crystal  symmetry  case  expt.  method  remark  result
In₂ScN₃  #156  -  -  PET-OMAD-S (machine-learned potential)  -  volume 15.0 Å3/atom
MnCr₂Sb₃  #164  -0.5% biaxial strain in the (0001) plane  -  r²SCAN  -  average DOS within approximately ±0.4 eV of the Fermi level 0.437 states/eV per atom; spin polarization P close to the Fermi level 24.58 %; highest spin moment of any atom 3.467 μ_B
AuAg2CuIn  R3m  at 4 GPa  -  r²SCAN  -  ΔV/V -3.517 %
ordered Ge₀.₂₅Si₀.₇₅C  #6  -  -  GGA-PBEsol  -  volume 14.6 Å3/atom
L12 AuPd₃  -  -  -  GGA-PBE  without LO-TO splitting  highest phonon wavenumber at q = 0 (without LO–TO splitting) 191 cm^-1
CdZn3Te4  P3m1  +1.2% biaxial strain in the (0001) plane  -  CHGNet 0.3.0 (machine-learned potential)  -  volume 31.4 Å3/atom
PbSi₄C₅  #160  +1.2% biaxial strain in the (0001) plane  -  PBE+D3  -  direction-averaged hole mass mh (harmonic mean) 0.634 m₀; strain energy 4.974 meV/atom; avg. in-plane stress (+ = tension) 5.508 GPa
B2 LaMg  Pm-3m  -  -  PET-OMAD-S (machine-learned potential)  without LO-TO splitting  highest phonon wavenumber at q = 0 (without LO–TO splitting) 192 cm^-1
t-ZrO₂  -  -  -  GLLB-SC  doubtful  direction-averaged hole mass mh (harmonic mean) 1.712 m₀
TiVGeSi3  C2  -1.6% uniaxial strain along [001]  -  GGA-PBE  -  volume 13.8 Å3/atom
ordered Sc₀.₆In₀.₂Al₀.₂N  #160  +2% uniaxial strain along [1-100]  -  GGA-PBE  -  volume 11.4 Å3/atom
rock-salt RbCl  Fm-3m  at 4.5 GPa  RbCl (Fm-3m) at ambient pressure: volume = 35.60 Å³/atom (diffraction)  LDA  -  volume 28.1 Å3/atom
ordered Ge₀.₂₅Si₀.₇₅O₂  #5  -0.75% biaxial strain in the (001) plane  -  GGA-PBEsol  -  lattice constant a 7.054 angstrom; cell length b 7.050 angstrom; lattice constant c 7.003 angstrom; mass density 2.717 g/cm^3; average nearest-neighbor distance 1.634 angstrom; minimum first-shell distance around O 1.619 angstrom
HfZrO4  Pmmn  at 1.5 GPa  -  GGA-PBEsol  -  conduction-band effective mass 0.88 m₀
ordered Cd₀.₅Zn₀.₅Se₀.₅Te₀.₅  #46  -  -  SevenNet-0 (machine-learned potential)  -  volume 29.7 Å3/atom
Cu₆Eu₂Si₅  #139  -  -  PBE+U  -  volume 16.4 Å3/atom
B₂NAs  #115  -  -  HSE06  -  calculated band gap 0.93 eV
Zn₂CdTe₃  #156  -  -  HSE06@PBE  -  calculated smallest direct gap 1.836 eV
cubic SnCsBr₃  #221  +2% uniaxial strain along [110]  -  WC  -  direction-averaged hole mass mh (harmonic mean) 0.064 m₀
Sc₂CaSi₂O₈  #165  -  -  HSE06  -  calculated band gap 6.34 eV
SnNi₃PtSi  #156  -  -  vdW-DF2  -  calculated band gap 0.00 eV
SnK₂Cl₆  #225  -1.2% uniaxial strain along [110]  -  GW (G0W0 from PBE)  -  calculated band gap 4.62 eV
SnWSe₄  #187  +1.2% biaxial strain in the (0001) plane  -  LDA  doubtful  strain energy 3.014 meV/atom
KMgHBr2  Pmmm  -  -  LDA  -  conduction-band effective mass 0.79 m₀